DFT results

## monoclinic Ta2Nb4AsP5 (Cm, No. 8), uniaxial [010] strain of -1%
PET-MAD-S 1.6 (machine-learned potential) results
V/N: 16.1 Å3/atom

## rhombohedral Cu3AsS3 (R3c, No. 161)
GGA-PBEsol results
ΔHf: -0.18 eV/atom
observed: Cu3AsS3 (phase not stated): formation enthalpy -163.9 kJ/mol (298 K, EMF)

## monoclinic MnFe4Pt2Ni3 (Pm, No. 6), uniaxial [010] strain of -0.5%
GGA-PBE results
mean density of states in a window of roughly ±0.2 eV centred on EF: 0.708 states/eV per atom
spin polarization near the Fermi level: -40.94 %
maximum local spin moment: 3.335 Bohr magnetons
energy difference ΔE with respect to the unstrained lattice: 0.255 meV per atom
uniaxial stress σ (positive in tension): -1.111 GPa

## cubic Na2WO4, uniaxial [111] strain of -4.5%
GGA-PBEsol results
conduction-band effective mass: 0.52 m_0

## BaCdOSe (Cmcm)
PET-OMat-S (machine-learned potential) results
lowest ω_opt(Γ) (< 0 if imaginary): -82.26 1/cm

## monoclinic ZrTiO4 (P2_1/m, No. 11), pressurized to 5 GPa
GGA-PBE results
maximum distance from O to its first-shell neighbors: 2.134 angstrom
relative volume change: -3.456 %

## GaB5N3As3 (Cm)
PET-OMAD-S (machine-learned potential) results
V/N: 10.5 Å3/atom

## orthorhombic Zn3SSe2 (Imm2, No. 44)
SCAN results
remark: doubtful: it includes the strain energy of another functional's geometry
ΔHf: -0.83 eV/atom

## monoclinic Ge8SSe7 (Pm, No. 6)
rev-vdW-DF2 results
unit-cell edge length a: 8.734 angstrom
lattice parameter b: 3.872 angstrom
c-axis lattice parameter: 11.01 angstrom
density ρ: 5.199 g/cm^3
mean nearest-neighbour distance: 2.563 angstrom
conventional unit cell angle β: 90.15 °

## tetragonal RbLaRu2O6 (P4/mmm, No. 123), at the lattice parameters of KLaRu2O6
LDA results
magnetic moment per atom: 0.00 Bohr magnetons per atom

## tetragonal HfSnO4 (P4/mmm, No. 123)
SevenNet-0 (machine-learned potential) results
V/N: 11.2 Å3/atom

## orthorhombic Ca3AsSb (Pmm2, No. 25)
LAK results
conduction-band effective mass: 0.79 m_0

## AlN (F-43m)
GGA-PBEsol results
V/N: 10.5 Å3/atom
observed: AlN (P63mc): volume 10.43 Å³/atom (diffraction)

## cubic InP (F-43m, No. 216)
r²SCAN results
conduction-band effective mass: 0.07 m_0
observed: electron mass 0.077 m_e (at Γ)

## ilmenite-type LiNbO3, under biaxial strain of +1.2% in the (0001) plane
HSE06@PBE results
calculated direct gap Eg,dir: 5.900 eV
observed: unstrained LiNbO3 (R3c): smallest direct gap 3.9 eV (single crystal, 298 K, direct transition)

## tetragonal SnSiSb2 (P4/mmm, No. 123)
GGA-PBE results
mean density of states in a window of roughly ±0.2 eV centred on EF: 0.554 states/eV per atom